- BaYAlTiO$_6$ [Pc]: MS2 volume per atom 11.4 Å³/atom
- Ca3V2O8 [C2/c]: r²SCAN+U volume per atom 12.8 Å³/atom
- Sc$_2$WO$_6$ [P4$_2$/mnm]: r²SCAN volume per atom 11.7 Å³/atom
- CsNdSb4O12 [P-31m]: r²SCAN volume per atom 16.1 Å³/atom
- LiBC [R3m]: r²SCAN volume per atom 8.0 Å³/atom
- BaBeSi [P6$_3$/mmc]: r²SCAN volume per atom 24.4 Å³/atom
- PF$_3$ [Cm]: r²SCAN+rVV10 volume per atom 15.8 Å³/atom
- demicheleite-(I) (BiSI) [Pnma]: r²SCAN volume per atom 32.8 Å³/atom; vs measured: volume = 29.62 Å³/atom (diffraction)
- Ta$_2$CoNi$_4$ [C2/m]: GGA-PBEsol volume per atom 12.2 Å³/atom
- Ga$_2$GeO$_5$ [Pnnm]: r²SCAN volume per atom 12.3 Å³/atom
- Li$_6$Nb$_2$O$_7$ [P$\bar{1}$]: r²SCAN+rVV10 volume per atom 9.7 Å³/atom
- Ta$_9$IrSb$_2$ [P$\bar{4}$m2]: r²SCAN+rVV10 volume per atom 17.7 Å³/atom
- Ba$_2$In$_4$AsP$_3$ [P3m1]: r²SCAN+rVV10 volume per atom 28.2 Å³/atom
- Rb2LiHgF6 [Fm-3m]: r²SCAN volume per atom 15.2 Å³/atom
- Nb$_3$Si [I$\bar{4}$]: r²SCAN volume per atom 17.0 Å³/atom; vs measured: Nb3Si (Pm-3m): volume = 18.79 Å³/atom (diffraction)
- Cs6K4Pd3Pt2C10 [C2/m]: r²SCAN volume per atom 27.1 Å³/atom
- Ti$_2$WOs [Fm$\bar{3}$m]: r²SCAN volume per atom 15.1 Å³/atom
- YIn$_7$N$_8$ [P3m1]: r²SCAN+rVV10 volume per atom 15.8 Å³/atom
- LiGe [I4$_1$/amd]: r²SCAN volume per atom 15.7 Å³/atom; vs measured: LiGe (I41/a): volume = 17.23 Å³/atom (293 K, diffraction)
- Pd$_2$HfS$_6$ [P3m1]: r²SCAN+rVV10 volume per atom 19.9 Å³/atom
- Al$_2$Zr$_5$N$_7$ [P3m1]: r²SCAN volume per atom 11.8 Å³/atom
- ZnAlAsSe [P3m1]: r²SCAN volume per atom 22.8 Å³/atom
- TlBiS$_4$ [Pcca]: r²SCAN+rVV10 volume per atom 24.3 Å³/atom
- HgPb2 [P-3m1]: r²SCAN volume per atom 29.2 Å³/atom
- Ni$_4$TaNb$_4$Sb$_3$O$_{24}$ [P$\bar{1}$]: r²SCAN+U volume per atom 11.3 Å³/atom
- Ba$_2$AsF$_7$ [P2$_1$/c]: r²SCAN+rVV10 volume per atom 16.5 Å³/atom
- alpha-MgH$_2$: r²SCAN volume per atom 10.0 Å³/atom; vs measured: volume = 10.27 Å³/atom (diffraction)
- Cu$_6$Ge$_2$HI$_7$ [P3m1]: HSE06+D3 volume per atom 25.0 Å³/atom
- Sr$_6$TeO$_6$F$_6$ [R$\bar{3}$]: r²SCAN volume per atom 16.1 Å³/atom
- NaAg$_3$Bi$_2$Ni$_4$V$_6$O$_{24}$ [I2$_1$2$_1$2$_1$]: r²SCAN+U volume per atom 12.1 Å³/atom
- ErHgTl [P6$_3$mc]: r²SCAN volume per atom 24.9 Å³/atom
- Hf$_2$CdN [P6$_3$/mmc]: r²SCAN volume per atom 16.8 Å³/atom